DFT results

Q: What does EV93 give for N2NiOSr3 (P4/mmm, tetragonal)?
A: The magnetic moment is 0.00 μ_B/atom.

Task: estimate the PBEsol+SOC result for Co6FeHf2 (C2/m, monoclinic).
Answer: DOS within ~0.2 eV of E_F 1.350 states/eV per atom, max. atomic spin moment m_s 1.886 Bohr magnetons and maximum absolute m_orb over all atomic sites 0.073 Bohr magnetons

Task: estimate the PBEsol result for MnCo4Pt (P2/m).
Answer: V/N 11.7 Å^3/atom

Task: estimate the HSE06 result for Hf3TiO8 (R-3m).
Answer: calculated E_g 3.48 eV

Q: What does HSE06 give for NaAgBaCoV2O8 (P3m1)?
A: The calculated E_g is 0.00 eV.

Q: What does PBEsol give for Mn (P63/mmc, hexagonal) (pressurized to 5 GPa)?
A: The V/N is 10.3 Å^3/atom.
When Mn (I-43m) at ambient pressure is measured, the volume is 12.20 Å³/atom (diffraction).

Q: What does r2SCAN+rVV10 give for GeSSb (C2/m, monoclinic)?
A: The DOS within ~0.2 eV of E_F is 0.166 states/eV per atom.

Task: estimate the rVV10 result for C4H4O2 (P-1) (at 4 GPa).
Answer: electron effective mass 2.95 m_e

Task: estimate the LDA result for GeIr2SiZr (I4mm, tetragonal) (in the ZrNi2SiGe lattice).
Answer: DOS within ~0.4 eV of E_F 0.330 states/eV per atom

Q: What does r²SCAN give for F6In2Sn (Fm-3m, cubic)?
A: The directional harmonic mean hole mass ⟨1/m_h*⟩⁻¹ is 2.011 m_e.

Task: estimate the r²SCAN result for chalcopyrite AgTe2Tl (in the AgInTe2 lattice).
Answer: G_H 11.82 GPa, VRH Young's modulus 32.61 GPa, elastic stiffness coefficient c11 54.47 GPa, elastic stiffness coefficient c12 40.53 GPa, elastic stiffness coefficient c13 40.75 GPa and elastic stiffness coefficient c33 52.79 GPa

Task: estimate the r²SCAN result for CaFePtSi2 (I-4m2).
Answer: formation energy from the elements -0.68 eV atom⁻¹

Task: estimate the PBEsol result for O6PbTa2 (P-31m, trigonal).
Answer: Debye temperature from elastic constants 315.4 K

Task: estimate the PBEsol result for InNY3 (Pm-3m, cubic).
Answer: G_H 70.10 GPa, VRH Young's modulus 168.5 GPa, elastic stiffness coefficient c11 193.7 GPa, elastic stiffness coefficient c12 44.56 GPa, elastic stiffness coefficient c44 67.28 GPa and ν_H 0.202

Q: What does optB86b-vdW give for Au2InGa2 (P63/mmc) (+1% uniaxial strain along [0001])?
A: The V/N is 20.5 Å^3/atom.

Q: What does PBEsol give for Al3Cu2 (P-3m1, trigonal) (+1.6% uniaxial deformation along [1-100])?
A: The V/N is 14.6 Å^3/atom.